compound	symmetry	system	method	remark	result	lab value
K3Sr2P	P-3m1	-	r2SCAN meta-GGA	-	volume 57 Å³/atom	-
FeSbO2F2	C2/c	-	r2SCAN+U	-	formation energy -2.1 eV/atom	-
Cu37Ga9Si6	R3m	(11-20) surface	r2SCAN meta-GGA	-	surface energy 1.2 J/m2	-
Pt3AuInBi2Te	P3m1	-	DFT (PBEsol)	-	net magnetic moment 0.0 μB/atom	-
magnesium sulfide	F-43m	temperature: 300	HSE06 hybrid DFT	-	lattice thermal conductivity along c at 300 K by the Boltzmann equation in HSE06 42.34 W/(m K)	-
LiCu2VS4	P222	-	r2SCAN meta-GGA	-	shear modulus 12 GPa; Young's modulus 32 GPa	-
BeGeN2	I-42d	temperature: 300, bands: hse06, carriers: holes, doping: 19	derived from HSE06 and from r2SCAN's bands fitted to HSE06's (with spin-orbit coupling)	-	theoretical band gap with spin-orbit coupling 4.45 eV	BeGeN2 (Pmc21): band gap = 4.9 eV (powder, diffuse reflectance)
CeHf2O6	P-31m	temperature: 300	Boltzmann equation in PET-OMat, on a structure that the potential relaxed and DFT didn't	-	mean lattice thermal conductivity at 300 K by the Boltzmann equation in a learned potential 7.06 W/(m K); lattice thermal conductivity in its best direction at 300 K by the Boltzmann equation in a learned potential 7.49 W/(m K); lattice thermal conductivity in its worst direction at 300 K by the Boltzmann equation in a learned potential 6.21 W/(m K); ratio of the best direction's lattice thermal conductivity to the worst's at 300 K by the Boltzmann equation in a learned potential 1.21; mean lattice thermal conductivity with one isotope of each element at 300 K by the Boltzmann equation in a learned potential 7.08 W/(m K); mean width of the phonons, as a share of their frequency, at 300 K by the Boltzmann equation in a learned potential 2.13 %	-
AgIn5Se8	P-42m	-	r2SCAN+rVV10	-	volume 28 Å³/atom	volume = 27.86 Å³/atom (diffraction)
Cs8Ga27Sb19(3-2-12) surface	R3	-	r2SCAN+rVV10	may be polar	surface energy 0.7 J/m2	-
Cs3WO3N	P213	-	HSE06 hybrid DFT	-	theoretical band gap 4.4 eV	-
In3Ga3As2P4	I-42d	-	r2SCAN meta-GGA	-	net magnetic moment 0.0 μB/atom	-